compound	symmetry	case	experiment	functional	result
InN$_2$Y$_3$	P6$_3$/mmc	-	-	r2SCAN+rVV10	volumetric mass density 6.04 g/cm³; energy relative to competing phases 52 meV atom⁻¹; cohesive energy per atom 5.73 eV/atom; density of states at the Fermi energy 0.32 per eV per atom
Ca$_3$MgTe$_4$	R-3m	-	-	DFT (r2SCAN)	mean atomic volume 31 Å3/atom
Ba16MnHf7O32	P4/mmm	-	-	DFT (r2SCAN)	magnetic moment per atom 0.0 μ_B/atom
InSb-I	-	-	band gap 0.17 eV (sphalerite, 300 K, direct)	DD-RSH-CAM	calculated DD-RSH-CAM band gap 0.68 eV
hexagonal FeGe	-	-	-	DFT (r2SCAN)	shear modulus 66 GPa; tensile modulus 165 GPa
Hg3CdTe4	P-43m	interstitial O	-	r2SCAN+rVV10	change in cell volume induced by one extra oxygen atom -49.0 Å³; net spin moment change of the simulation cell after inserting one oxygen atom 0.00 μB
alpha-MnS	Fm-3m	-	-	r2SCAN+U+rVV10	shear modulus 49 GPa; tensile modulus 124 GPa
HgGa4Sb4Te	Pmn21	-	-	HSE06+D3	magnetic moment per atom 0.0 μ_B/atom
N$_4$TaTi$_4$	I4/m	element: N	-	DFT (r2SCAN)	mean binding energy of nitrogen atoms in the host's interstices 2.53 eV; volume increase of the N-filled structure relative to the unfilled host 1.8 %
NaInTe2	I4/mcm	-	volume 31.53 Å³/atom (diffraction)	DFT (r2SCAN)	mean atomic volume 32 Å3/atom
Ag$_2$GeHgSe$_4$	I-4	-	-	r2SCAN+rVV10	mean atomic volume 26 Å3/atom
Ca$_3$O$_6$Te	R-3	-	-	DD-r2SCANH with spin-orbit coupling	excess of the smallest direct bandgap over the fundamental bandgap at the DD-r2SCANH level 0.32 eV